{"compound": "gamma′-tetrairon nitride", "method": "DFT (PBEsol)", "formation enthalpy [eV atom⁻¹]": -0.1, "measured": "formation enthalpy -11.1 kJ/mol, or -0.023 eV/atom (roaldite, 298.15 K)"}
{"compound": "beta-lead dioxide", "space_group": "No. 136", "method": "HSE06+D3", "lattice constant a [Å]": 4.926, "c [Å]": 3.354, "measured": "a = 4.952, c = 3.386 Å (plattnerite)"}
{"compound": "ZrCl4", "space_group": "P2/c", "method": "hybrid DFT (HSE06)", "formation enthalpy [eV atom⁻¹]": -2.0, "measured": "formation enthalpy -980 kJ/mol (monoclinic)"}
{"compound": "monoclinic lead sesquioxide", "space_group": "No. 14", "system": "single point on the r2SCAN geometry", "method": "PBEsol-1/2", "computed bandgap energy [eV]": 1.4}
{"compound": "C15 Rh2Lu", "method": "r2SCAN+rVV10", "energy required to separate the solid into free neutral atoms [eV atom⁻¹]": 6.20}
{"compound": "NdN", "space_group": "Fm-3m", "method": "revPBE+D3", "average volume per atom [Å^3/atom]": 17, "measured": "volume 17.18 Å³/atom (diffraction)"}
{"compound": "orthorhombic Sn3HgCs2Se8", "space_group": "No. 19", "method": "optB88-vdW", "lattice constant a [Å]": 8.020, "length of lattice vector b [Å]": 12.668, "c [Å]": 18.702, "measured": "a = 7.92, b = 12.666, c = 18.538 Å (293 K, diffraction, on the paper's own axes)"}
{"compound": "hexagonal vanadium diboride", "method": "optB88-vdW", "formation enthalpy [eV atom⁻¹]": -0.7, "measured": "formation enthalpy -203.76 kJ/mol (298 K)"}
{"compound": "cubic bismuth germanate", "space_group": "No. 220", "method": "B3LYP", "orientation-averaged shear modulus G [GPa]": 41.0, "effective isotropic Young modulus Y [GPa]": 94.1, "Poisson's ratio of a randomly oriented polycrystal": 0.147, "C11 [GPa]": 99.8, "C12 [GPa]": 16.8, "C13 [GPa]": 16.8, "measured": "C11 115.8 GPa (single crystal, 298 K), C12 27 GPa (single crystal, 298 K)"}
{"compound": "SbF3", "space_group": "Ama2", "method": "DFT-LDA", "formation enthalpy [eV atom⁻¹]": -2.5, "measured": "formation enthalpy -907 kJ/mol"}
{"compound": "cubic iron disulfide", "system": "single point on the r2SCAN geometry", "method": "LC-ωPBE", "computed min. direct gap [eV]": 7.24}
{"compound": "A15 IrCr3", "method": "B3LYP", "lattice constant a [Å]": 4.901, "measured": "a = 4.668 Å (A15)"}